r²SCAN+rVV10 predicts that trigonal YbMg$_{2}$Sb$_{2}$ (P$\bar{3}$m1) has a bulk over shear modulus of 1.50, a longitudinal sound speed of 3.97 km/s, a transverse sound speed of 2.36 km/s, a mean sound speed of 2.61 km/s, a Debye temperature of 257 K and a minimum lattice thermal conductivity of 0.53 W/(m K). As measured, YbMg2Sb2 (P-3m1) has a mean speed of sound of 2.786 km/s (polycrystal, 95% dense, 295 K, sing-around ultrasonic). r²SCAN+U predicts that cubic Ba$_{2}$FeTaO$_{6}$ (barium iron tantalate) (Fm$\bar{3}$m) has a bulk over shear modulus of 1.77, a longitudinal sound speed of 6.24 km/s, a transverse sound speed of 3.54 km/s, a mean sound speed of 3.94 km/s, a Debye temperature of 494 K and a minimum lattice thermal conductivity of 1.3 W/(m K). r2SCAN meta-GGA gives rhombohedral ScPd$_{4}$Al$_{3}$ (R$\bar{3}$m) (remark: metallic, and in good metals electrons carry most of the heat) a bulk over shear modulus of 3.35, a longitudinal sound speed of 5.25 km/s, a transverse sound speed of 2.43 km/s, a mean sound speed of 2.74 km/s, a Debye temperature of 329 K and a minimum lattice thermal conductivity of 0.92 W/(m K). r2SCAN meta-GGA gives CdBeSe2 (Pna21) a bulk over shear modulus of 2.19, a longitudinal sound speed of 4.43 km/s, a transverse sound speed of 2.36 km/s, a mean sound speed of 2.64 km/s, a Debye temperature of 279 K and a minimum lattice thermal conductivity of 0.64 W/(m K). r2SCAN meta-GGA gives CrRh2Cu (P4/mmm) (remark: metallic, and in good metals electrons carry most of the heat) a bulk over shear modulus of 2.27, a longitudinal sound speed of 5.61 km/s, a transverse sound speed of 2.95 km/s, a mean sound speed of 3.30 km/s, a Debye temperature of 417 K and a minimum lattice thermal conductivity of 1.2 W/(m K). r2SCAN meta-GGA gives CaEuU2O8 (R-3m) (remark: metallic, and in good metals electrons carry most of the heat) a bulk over shear modulus of 2.61, a longitudinal sound speed of 5.38 km/s, a transverse sound speed of 2.71 km/s, a mean sound speed of 3.04 km/s, a Debye temperature of 385 K and a minimum lattice thermal conductivity of 1.1 W/(m K). r2SCAN meta-GGA predicts that monoclinic Y$_{5}$Mg (Cm) (remark: metallic, and in good metals electrons carry most of the heat) has a bulk over shear modulus of 2.05, a longitudinal sound speed of 4.01 km/s, a transverse sound speed of 2.18 km/s, a mean sound speed of 2.43 km/s, a Debye temperature of 229 K and a minimum lattice thermal conductivity of 0.47 W/(m K). r2SCAN meta-GGA gives orthorhombic CrFe$_{5}$Ir$_{6}$ (Immm) (remark: metallic, and in good metals electrons carry most of the heat) a bulk over shear modulus of 2.09, a longitudinal sound speed of 5.15 km/s, a transverse sound speed of 2.78 km/s, a mean sound speed of 3.11 km/s, a Debye temperature of 389 K and a minimum lattice thermal conductivity of 1.1 W/(m K). r²SCAN+rVV10 predicts that triclinic Sr$_{2}$InS$_{4}$ (P$\bar{1}$) has a bulk over shear modulus of 2.07, a longitudinal sound speed of 4.15 km/s, a transverse sound speed of 2.25 km/s, a mean sound speed of 2.51 km/s, a Debye temperature of 255 K and a minimum lattice thermal conductivity of 0.56 W/(m K). r2SCAN meta-GGA gives orthorhombic FePt$_{6}$Cu$_{5}$ (Immm) (remark: metallic, and in good metals electrons carry most of the heat) a bulk over shear modulus of 2.97, a longitudinal sound speed of 4.45 km/s, a transverse sound speed of 2.15 km/s, a mean sound speed of 2.41 km/s, a Debye temperature of 301 K and a minimum lattice thermal conductivity of 0.86 W/(m K). r2SCAN meta-GGA predicts that tetragonal FeNiIr$_{2}$ (I$\bar{4}$m2) (remark: metallic, and in good metals electrons carry most of the heat) has a bulk over shear modulus of 2.23, a longitudinal sound speed of 5.19 km/s, a transverse sound speed of 2.75 km/s, a mean sound speed of 3.07 km/s, a Debye temperature of 390 K and a minimum lattice thermal conductivity of 1.1 W/(m K). r2SCAN meta-GGA gives orthorhombic ScPd$_{5}$Au$_{2}$ (Pbam) (remark: metallic, and in good metals electrons carry most of the heat) a bulk over shear modulus of 2.85, a longitudinal sound speed of 4.39 km/s, a transverse sound speed of 2.14 km/s, a mean sound speed of 2.41 km/s, a Debye temperature of 285 K and a minimum lattice thermal conductivity of 0.76 W/(m K).